D022 TaPd₃ (I4/mmm, #139), (001) in-plane biaxial strain of +1.5% by r²SCAN -> cell length a 3.954 angstrom, c lattice constant 7.877 angstrom, ρ_calc 13.49 g/cm³, ⟨d_NN⟩ 2.790 angstrom, min. Pd–1NN distance 2.790 angstrom, distance from Pd to its farthest first-shell neighbor 2.796 angstrom [observed: unstrained TaPd3 (D022, I4/mmm): a = 3.88, c = 7.978 Å]
NaCaBN₂ (I-4m2, #119) by HSE -> cell length a 4.460 angstrom, c lattice constant 8.944 angstrom, ρ_calc 1.902 g/cm³, ⟨d_NN⟩ 1.765 angstrom
SrCa₂S₃ (P-3m1, #164) by r²SCAN -> cell length a 4.114 angstrom, c lattice constant 10.09 angstrom, ρ_calc 2.965 g/cm³, ⟨d_NN⟩ 2.892 angstrom
Ti₂FeH₂ (I4/mmm, #139) by r²SCAN -> cell length a 2.911 angstrom, c lattice constant 11.05 angstrom, ρ_calc 5.450 g/cm³, ⟨d_NN⟩ 2.046 angstrom
Pb₂Sn₂SeSTe₂ (Pm, #6) by HSE -> cell length a 7.598 angstrom, unit-cell edge length b 4.387 angstrom, c lattice constant 7.727 angstrom, ρ_calc 6.955 g/cm³, ⟨d_NN⟩ 2.953 angstrom, lattice angle β of the conventional cell 109.3 °
K₄SeSO₆ (P3m1, #156) by r²SCAN -> cell length a 6.047 angstrom, c lattice constant 6.971 angstrom, ρ_calc 2.734 g/cm³, ⟨d_NN⟩ 2.023 angstrom, average bond length from K to its 6 closest atoms 2.870 angstrom
Pb₅Sn₂S₅Se₂ (R3m, #160) by HSE -> cell length a 4.230 angstrom, c lattice constant 72.56 angstrom, ρ_calc 7.053 g/cm³, ⟨d_NN⟩ 2.970 angstrom
1T-titanium(IV) sulfide (P-3m1, #164) by r2SCAN+D3(BJ) -> cell length a 3.403 angstrom, c lattice constant 5.697 angstrom, ρ_calc 3.254 g/cm³, ⟨d_NN⟩ 2.415 angstrom, min. Ti–1NN distance 2.415 angstrom, distance from Ti to its farthest first-shell neighbor 2.415 angstrom [observed: a = 3.4 Å (powder X-ray diffraction), density 3.27 g/cm³ (C6)]